Simulation summary

1. Mo2PtTi2 (space group I4/mmm): PET-OMat-S (machine-learned potential) ΔEf -0.52 eV atom⁻¹
2. CuFePd2 (space group P4/mmm), uniaxial [001] strain of -0.75%: r2SCAN lowest optical-branch frequency at the BZ center (negative for an imaginary mode) 105.1 cm⁻¹
3. Al3N2P (space group P3m1): LDA volume 12.9 A^3/atom
4. Hf2MoNb3 (space group Cmmm): SevenNet-0 (machine-learned potential) max. Γ phonon freq. (computed cell) 144.3 cm⁻¹, mixing enthalpy with respect to Cmmm Hf5Mo and Cmmm Nb5Mo 52.31 meV/atom
5. Ag2CsRbTe2 (space group P-3m1): DD-r2SCANH calculated bandgap energy 1.33 eV
6. GaMoPd (space group P-6m2): r2SCAN volume 14.9 A^3/atom
7. Cs2MgCl4 (space group I4/mmm): PET-OMAD-S (machine-learned potential) volume 30.4 A^3/atom; vs experiment: Cs2MgCl4 (Pnma): volume 34.72 Å³/atom (diffraction)
8. Al2BiSe (space group R-3m): RPA@r2SCAN (remark: doubtful: it includes the strain energy of another functional's geometry) ΔEf -0.18 eV atom⁻¹
9. m-O2Zr, uniaxial [010] strain of -2.4%: r2SCAN longest Zr bond length in the first coordination shell 2.279 Å, mean transverse normal strain 1.045 %
10. Rb2SrIn (space group P4/mmm), on the lattice of Ba2SrIn: mBEEF (remark: doubtful) electronic DOS in a window of about ±0.2 eV centered on the Fermi energy 1.044 states/eV per atom, mean Fermi velocity ⟨vF⟩ 2.589 10⁵ m/s
11. Ba2MgO6Se (space group Fm-3m): r2SCAN longitudinal sound velocity vl (polycrystalline) 6.204 km s⁻¹, speed of sound (shear waves, polycrystal) 3.606 km s⁻¹, Debye temperature from elastic constants 511.5 K
12. Ru3Ta4 (space group P6/mmm): optB86b-vdW calculated bandgap energy 0.00 eV